{"compound": "Ba2O3Pt", "space_group": "Immm, orthorhombic", "method": "r2SCAN meta-GGA", "magnetic moment [Bohr magnetons per atom]": 0.0}
{"compound": "pyrochlore O7V2Y2", "method": "r2SCAN meta-GGA", "calculated density [g/cc]": 5.21, "energy above the convex hull of competing phases [meV atom⁻¹]": 47, "atomisation energy per atom [eV/atom]": 6.64, "total density of states (TDOS) at EF [per eV per atom]": 0.08}
{"compound": "ScGe3", "space_group": "Pm-3m", "method": "G0W0@r2SCAN", "hot-electron lifetime at 2 eV (G0W0) [fs]": 8.6, "inelastic mean free path (IMFP) of 2 eV electrons from G₀W₀ [nm]": 4.1, "inelastic mean free path (IMFP) of 5 eV electrons from G₀W₀ [nm]": 0.8, "G0W0 quasiparticle lifetime of holes 2 eV below the Fermi level [fs]": 12.0, "G0W0 hole inelastic mean free path at 2 eV [nm]": 13.3}
{"compound": "CdErHg2(111) surface", "space_group": "Fm-3m, cubic", "method": "DFT-LDA", "surface formation energy [J/m2]": 1.1}
{"compound": "O6Pt3Zn", "space_group": "Cmmm, orthorhombic", "method": "r2SCAN meta-GGA", "modulus of elasticity in shear [GPa]": 68, "Young's modulus E [GPa]": 186}
{"compound": "rutile-type O2Zr", "system": "temperature: 300", "method": "Boltzmann equation in r2SCAN", "orientation-averaged phonon thermal conductivity at 300 K from r²SCAN Boltzmann transport calculations [W/m·K]": 18.56, "smallest eigenvalue of the κL tensor at 300 K (r2SCAN-BTE) [W/m·K]": 16.15, "ratio of maximum to minimum directional lattice thermal conductivity at 300 K from the Boltzmann transport equation with the r2SCAN functional": 1.45, "average phonon broadening relative to mode frequency at 300 K from the BTE with the r2SCAN functional [%]": 2.05, "fractional contribution of intermode tunnelling to κph at T = 300 K from the phonon Boltzmann equation in r2SCAN [%]": 1.72, "lab value": "O2Zr (phase not stated): thermal conductivity 0.0209 W/(cm K)"}
{"compound": "CuNi3Zn4", "space_group": "I4/mmm, tetragonal", "method": "phonons alone in r2SCAN, at 300 K", "r2SCAN electron mean free path at 300 K [nm]": 21.7}
{"compound": "wurtzite-derived BeN2Si", "method": "r2SCAN meta-GGA", "r2SCAN-BTE κl ∥ a at 300 K [W/m·K]": 150.03, "κL along b at 300 K (r2SCAN, phonon BTE) [W/m·K]": 144.67, "phonon thermal conductivity along the c axis at 300 K from r2SCAN Boltzmann transport calculations [W/m·K]": 152.62, "MFP below which phonons contribute 50% of κ_lat at 300 K (r²SCAN, BTE) [nm]": 204.8, "mean κ_lat at 300 K with no phonon–isotope scattering (r2SCAN phonon BTE) [W/m·K]": 154.77, "relative weight of four-phonon processes in the scattering of heat-conducting phonons at 300 K (r2SCAN Boltzmann transport) [%]": 1.8}
{"compound": "BrFeO", "space_group": "Pmmn, orthorhombic", "method": "r2SCAN+U with the gap of HSE06, with independent particles", "optical constant k of the film at 365 nm": 0.73, "film refractive index at 365 nm": 2.83}
{"compound": "TiV2O6", "space_group": "P42/mnm", "system": "(110) surface", "method": "r2SCAN meta-GGA", "work function Φ [eV]": 5.7}
{"compound": "N7Zr8", "space_group": "Fm-3m, cubic", "method": "r2SCAN meta-GGA", "volume [A^3/atom]": 13}
{"compound": "CdO2Sr", "space_group": "I41/amd, tetragonal", "method": "Boltzmann transport at a constant relaxation time (r2SCAN's bands fitted to HSE06's, with spin-orbit coupling)", "thermoelectric power factor (PF) anisotropy ratio, best/worst axis, with electron doping optimized for the best axis (T = 600 K)": 1.4, "best-to-worst-axis S²σ ratio at 600 K, at the hole concentration that maximizes the best-axis S²σ": 1.7, "Fermi surface complexity factor at a hole concentration of 10²¹ cm⁻³ and 600 K": 10.3}
{"compound": "Ba3OSi", "space_group": "R-3c, rhombohedral", "method": "r2SCAN meta-GGA", "ΔHf [eV/atom]": -1.4}
{"compound": "Mg5OS4", "space_group": "P3m1, trigonal", "method": "r2SCAN+rVV10", "volume [A^3/atom]": 17}
{"compound": "Al2Mo7Re4Ru", "space_group": "P4/mmm, tetragonal", "method": "r2SCAN meta-GGA", "ΔHf [eV/atom]": -0.1}
{"compound": "Ti3S4", "space_group": "P-3m1", "method": "rev-vdW-DF2", "calculated density [g/cc]": 3.94, "energy above the convex hull of competing phases [meV atom⁻¹]": 92, "total density of states (TDOS) at EF [per eV per atom]": 0.98, "lab value": "Ti3S4 (phase not stated): density 3.75 g/cm³"}
{"compound": "O4Sc3", "space_group": "Pm-3m, cubic", "method": "r2SCAN meta-GGA", "ΔHf [eV/atom]": -3.5}
{"compound": "AsNaO7P2", "space_group": "P1, triclinic", "method": "r2SCAN meta-GGA", "volume [A^3/atom]": 13}
{"compound": "Ba2Nb5O12V3", "space_group": "Cmmm, orthorhombic", "method": "r2SCAN meta-GGA", "volume [A^3/atom]": 12}
{"compound": "Sr5As2O2", "space_group": "Ima2", "method": "r2SCANh", "calculated band gap Eg [eV]": 2.0}
{"compound": "H2Hg2NbS4Ta", "space_group": "P-6m2, hexagonal", "system": "carriers: electrons, per-atom: 0.05", "method": "r2SCAN meta-GGA", "superconducting critical temperature Tc with 0.05 added electrons per atom in r2SCAN [K]": 20.6, "superconducting Tc from an anisotropic r2SCAN calculation with 0.05 extra electrons/atom [K]": 24.1, "r2SCAN electron-phonon coupling constant λ at a doping of 0.05 electrons per atom": 2.01, "logarithmic moment ω_log of the r2SCAN Eliashberg spectral function at a doping level of 0.05 e⁻/atom [meV]": 10.6}
{"compound": "CoCuMn2Ni4", "space_group": "I4/mmm, tetragonal", "method": "r2SCAN meta-GGA", "calculated band gap Eg [eV]": 0.0}
{"compound": "Ba2C12HF", "space_group": "P-6m2, hexagonal", "system": "spin-orbit: if heavy", "method": "r2SCAN meta-GGA", "300 K resistivity of 8-nm-wide square nanowires from r2SCAN, corrected for spin-orbit interaction where applicable [μΩ·cm]": 13.7}
{"compound": "B6Si", "space_group": "R-3m, rhombohedral", "method": "DFT (PBEsol)", "volume [A^3/atom]": 9, "lab value": "B6Si (Pm-3m): volume 10.06 Å³/atom (diffraction)"}